- hexagonal ordered Cs0.25Li0.75F [P-62c]: PBE mass density 2.97 g/cm^3, energy above the convex hull of competing phases 14 meV/atom, E_coh 4.13 eV/atom
- cubic K2NiPtF6 [Fm-3m]: PBE mass density 4.91 g/cm^3, energy above the convex hull of competing phases 203 meV/atom, E_coh 3.77 eV/atom
- orthorhombic LiSc2CoC4 [Immm]: r²SCAN formation energy -0.27 eV/atom
- hexagonal GdZn2 [P6/mmm]: PBE formation energy -0.39 eV/atom
- monoclinic Ba2ZnO2Br2 [C2/m]: r²SCAN G-modulus 18 GPa, Young's modulus 46 GPa
- tetragonal AgHgF4 [I4/mcm]: r²SCAN largest atom-resolved magnetic moment 0.57 Bohr magnetons, magnetisation μ0M 0.00 T, energy change from FM to the most stable non-FM ordering -4 meV per magnetic atom
- NiAs-type IrSb: r²SCAN mass density 13.34 g/cm^3, energy above the convex hull of competing phases 96 meV/atom, E_coh 5.06 eV/atom, D(EF) 0.45 per eV per atom
- orthorhombic N3S4Cl [Cmcm]: r2SCAN+D4 calculated minimum vertical gap between the valence and conduction bands 1.73 eV
- orthorhombic HfNiSi [Pnma], non-spin-polarized: r²SCAN formation energy -0.91 eV/atom
- cubic Rb3SbS3 [P2_13]: HSEsol calculated minimum vertical gap between the valence and conduction bands 3.62 eV, calculated band gap including spin-orbit coupling 3.48 eV, mass density 3.37 g/cm^3, energy above the convex hull of competing phases -88 meV/atom
- monoclinic TlPrI6 [P2/m]: r2SCAN+rVV10 average volume per atom 44.7 Å3/atom
- orthorhombic Cs5CuN2 [Cmcm]: r2SCAN+rVV10 mass density 3.51 g/cm^3, E_coh 2.02 eV/atom, D(EF) 0.552 per eV per atom
- triclinic Bi2U2Ta2O13 [P1]: r²SCAN average volume per atom 12.5 Å3/atom
- YOBr [R-3m]: G0W0 with the Bethe-Salpeter equation (from r2SCAN) (remark: estimated for the indirect exciton, with the direct one at 5.74 eV) calculated G0W0+BSE optical gap 5.48 eV
- Li5MnO6 [C2/m]: r2SCAN+U average volume per atom 8.3 Å3/atom
- tetragonal RbPt2CdIn [I-4m2]: r²SCAN net magnetization 0.00 Bohr magnetons per atom
- NaTl-type LiGa: r²SCAN formation energy -0.36 eV/atom [experiment: formation enthalpy = -69 kJ/mol (by direct reaction calorimetry)]
- tetragonal LiAgMnTe2 [P-42m]: r²SCAN average volume per atom 26.9 Å3/atom
- trigonal BiMnTaO6 [P312]: r²SCAN formation energy -2.27 eV/atom
- cubic Ta3Co2Si [Fd-3m]: r²SCAN formation energy -0.37 eV/atom
- cubic CaMgAgCd [F-43m]: r²SCAN formation energy -0.24 eV/atom
- monoclinic LiNbB3H [Cm], non-spin-polarized: r²SCAN average volume per atom 9.0 Å3/atom
- LiAgO2 [P42/mmc]: r²SCAN average volume per atom 11.5 Å3/atom
- monoclinic iron(II) oxide [C2/c]: B3LYP net magnetization 0.00 Bohr magnetons per atom
- rhombohedral Ca2AsI [R-3m]: DD-RSH-CAM with spin-orbit coupling calculated smallest vertical gap relative to the band gap Eg, both from DD-RSH-CAM 0.47 eV
- Ti2V2O9 [I4/m]: r²SCAN net magnetization 0.00 Bohr magnetons per atom
- rhombohedral KCrSe2 [R-3m]: PBE formation energy -0.83 eV/atom
- Tl6VI8 [I4/mmm]: r2SCAN+U+rVV10 (remark: the magnetic order is undecided) net magnetization 0.20 Bohr magnetons per atom
- rhombohedral CoFe2CrO6 [R32]: r2SCAN+U mass density 5.47 g/cm^3, energy above the convex hull of competing phases 53 meV/atom
- tetragonal Ti2SiO6 [P4_2/mnm]: r²SCAN formation energy -3.12 eV/atom
- PmRh4Bi [F-43m]: r²SCAN average volume per atom 17.9 Å3/atom
- CuMo3S3 [P63/mmc]: a Pourbaix diagram (r2SCAN, with tabulated energies of ions and oxides) atomic fraction lost to dissolution or gas evolution at pH 0 and 0 V (excluding O and H) 26 %, Pilling–Bedworth ratio for the O-containing solids formed at pH 0 and 0 V 0.0, energy above the Pourbaix hull at pH = 0 and E = 0 V 0.46 eV/atom